Calculated properties

crystal	symmetry	system	theory	remark	result	lab value
trigonal TiO2 (titanium dioxide)	P3221, #154	-	PET-OMAD-S (machine-learned potential)	-	mean atomic volume 19.6 Å^3/atom	TiO2 (P42/mnm): volume 10.40 Å³/atom (diffraction)
rhombohedral ordered In0.5Al0.5N	R3m, #160	-	PBEsol	-	ρ_calc 5.468 g/cm³; average nearest-neighbor distance 1.951 angstrom; a-axis length 3.301 angstrom; c-axis lattice parameter 16.39 angstrom; average In-site bond length (4 nearest neighbors) 2.117 angstrom	-
tetragonal Hf3SnO8	P-4m2, #115	-	HSE06@PBE	-	theoretical energy band gap 3.93 eV	-
tetragonal ordered SrHf0.5Ti0.5O3	P4/mcc, #124	-	PBEsol	-	CBM effective mass 0.86 mₑ	-
LiScAs2O7	C2	-	PBE	-	mean atomic volume 13.0 Å^3/atom	-
rhombohedral CoIr	R-3m, #166	-	LDA	not the ground state	DOS near E_F (about ±0.2 eV) 1.382 states/eV per atom; avg. Fermi velocity v_F 4.071 10⁵ m/s; spin polarisation of the electronic states near the Fermi level -6.46 %; maximum site-projected spin moment 1.348 μ_B	-
MoReTe4	Cm	-1.5% uniaxial strain along [010], other dimensions held	PBE+D3(BJ)	-	DOS near E_F (about ±0.2 eV) 0.416 states/eV per atom; ΔE vs. the undeformed cell 2.432 meV/atom; axial stress under uniaxial loading (tensile positive) -2.167 GPa	-
Zn8Se2Te3S3	Pm	-	PBEsol	doubtful: it includes the strain energy of another functional's geometry	ΔE_f -0.57 eV atom⁻¹	-
Mo4SSe7	Pm	+2.4% uniaxial strain along [100]	PBE+D3(BJ)	-	a-axis length 5.778 angstrom; lattice parameter b 3.244 angstrom; c-axis lattice parameter 12.60 angstrom; ρ_calc 6.813 g/cm³; average nearest-neighbor distance 2.497 angstrom; smallest first-neighbour distance of selenium 2.521 angstrom	-
hexagonal Au3Cu3Sn2	P-6m2, #187	(0001) biaxial strain, ε = +2%	r2SCAN+SOC	-	DOS near E_F (about ±0.2 eV) 0.270 states/eV per atom	-
monoclinic Mg5ZnO6	P2/m, #10	[001] axis strained uniaxially by -2.4%	SevenNet-l3i5 (machine-learned potential)	-	mean atomic volume 9.6 Å^3/atom	-
CaC2-type barium peroxide	-	[100] axis strained uniaxially by -1%	optB88-vdW	-	mean atomic volume 16.9 Å^3/atom	unstrained BaO2 (I4/mmm): volume 16.52 Å³/atom (diffraction)
tetragonal ScNbO4 (scandium niobate)	P-4m2, #115	-	r2SCAN0	-	theoretical smallest valence-to-conduction band gap at the same k-point 4.665 eV	ScNbO4 (monoclinic wolframite-type, P2/c): band gap 4.8 eV (powder, UV-vis diffuse reflectance)
trigonal CoZnTe2	P3m1, #156	-	PBE	-	avg. Fermi velocity v_F 3.029 10⁵ m/s; maximum site-projected spin moment 1.707 μ_B	-
monoclinic ordered In0.25Ga0.25Al0.5As0.25Sb0.75	Pm, #6	[010] axis strained uniaxially by +2%	r2SCAN+rVV10	-	theoretical smallest valence-to-conduction band gap at the same k-point 0.427 eV	-
tetragonal ordered In0.4Al0.6As	I-4m2, #119	-	PET-OMat-S+D3(BJ) (machine-learned potential)	-	mean atomic volume 24.9 Å^3/atom	-
MoSSe	-	sheet, +2% uniaxial strain in its plane, at right angles to a shortest lattice vector, other dimensions held	GFN1-xTB (tight binding)	-	ΔE vs. the undeformed cell 3.083 meV/atom; σ_2D (uniaxial, tensile positive) 1.512 N/m	-
orthorhombic Cs2Ni3P2I2	Fmm2, #42	-	LDA	-	mean atomic volume 26.0 Å^3/atom	-
Al2AsBi	R3m	on the lattice of Al2SbBi	LDA	doubtful	DOS near E_F (about ±0.2 eV) 0.039 states/eV per atom	-
CaF2-type nickel disilicide	-	(110) biaxial strain, ε = +3%	GFN1-xTB (tight binding)	-	ΔE vs. the undeformed cell 6.865 meV/atom; avg. in-plane stress (+ = tension) 2.368 GPa	-
AlSb (aluminum antimonide)	-	[110] axis strained uniaxially by -0.8%	PBEsol	-	static k value 13.2	unstrained AlSb (F-43m): static permittivity 11 (300 K)
rhombohedral Sc4YN5	R-3m, #166	-	SevenNet-l3i5+D3(BJ) (machine-learned potential)	-	elastic tensor component C44 140.9 GPa; ν (Hill average) 0.211; polycrystalline longitudinal elastic wave velocity v_l 8.881 km/s; isotropic aggregate V_S 5.373 km/s; Debye temperature from elastic constants 776.4 K	-
MoP	P-6m2	at 5 GPa	LDA	-	mean atomic volume 13.6 Å^3/atom	MoP (P-6m2) at ambient pressure: volume 14.35 Å³/atom (diffraction)
ZrTiSn2S8	-	sheet, +3% biaxial strain in its plane	r²SCAN	-	ΔE vs. the undeformed cell 18.43 meV/atom; average in-plane stress (tensile positive) 2.474 N/m	-